r2SCAN gives a 2D slab of 1T-platinum(IV) selenide [P-3m1] (2L) a calculated direct band gap of 0.943 eV. LDA predicts that a sheet of WMoSe2Te2 [Pm] (2 layers) has a calculated direct band gap of 1.204 eV. PBE0@PBE predicts that a 2D slab of α-platinic oxide [P-3m1] (1L nanosheet) has a calculated direct band gap of 4.485 eV. In the lab, BN (hexagonal (layered), P63/mmc) shows a smallest direct gap of 6.42 eV (film, 300 K, photocurrent excitation spectroscopy). LDA gives a sheet of BN [Fmm2] (1 layer) a calculated direct band gap of 4.550 eV. As measured, bulk PbS (rocksalt, Fm-3m) has a smallest direct gap of 0.41 eV (300 K). WC gives the (001) facet of galena (lead monosulfide) (9.0 Å thick) a calculated direct band gap of 0.932 eV. HSE06@PBE gives monoclinic AlBN2 [Cm] a calculated direct band gap of 4.083 eV. As measured, bulk GaS (P63/mmc) has a smallest direct gap of 2.8 eV (298 K, approximate one-photon absorption edge). PBE+D3 predicts that a sheet of β-GaS [P63/mmc] (4 layers) has a calculated direct band gap of 1.782 eV. LDA predicts that monoclinic YScO3 [C2/m] has a calculated direct band gap of 3.758 eV. Measurements on bulk ZnSe0.5Te0.5 (alloy, F-43m) find a band gap of 2.3 eV. RPBE predicts that the (11-20) surface of Zn2SeTe [P3m1] (8.3 Å film) has a calculated direct band gap of 2.038 eV. In experiments on GaTe0.5Se0.5 (alloy, monoclinic, C2/m), the band gap is 1.8 eV (nanostructure, photoluminescence). r2SCAN gives a 2D slab of trigonal ordered GaTe0.5Se0.5 [P3m1] (3L) a calculated direct band gap of 1.212 eV. HSE06@PBE predicts that a sheet of SnGeS2Se2 [Pm] (1 layer) has a calculated direct band gap of 1.131 eV. HSE06@PBE gives monoclinic ordered Ga0.4Al0.6P0.8As0.2 [Cm] a calculated direct band gap of 2.684 eV. In the lab, bulk PbS0.5Se0.5 (alloy, Fm-3m) shows a band gap of 0.33 eV (300 K). LDA predicts that the (11-20) facet of trigonal ordered PbS0.5Se0.5 [P3m1] (4.2 Å thick) has a calculated direct band gap of 1.493 eV. In the lab, bulk CaS (NaCl type, Fm-3m) shows a smallest direct gap of 5.34 eV (single crystal, 2 K, direct gap at X point). HSE06 gives the (001) facet of rock-salt calcium monosulfide (5.6 Å thick) a calculated direct band gap of 3.790 eV. HSE06 gives the (11-20) surface of MgZn4SSe4 [R3m] (6.0 Å film) a calculated direct band gap of 3.207 eV. In the lab, In0.5Al0.5P (zincblende random alloy, F-43m) shows a smallest direct gap of 2.6 eV (film, low-temperature optical absorption). PBEsol gives the (100) surface of InAlP2 [P-4m2] (6.0 Å film) a calculated direct band gap of 0.715 eV.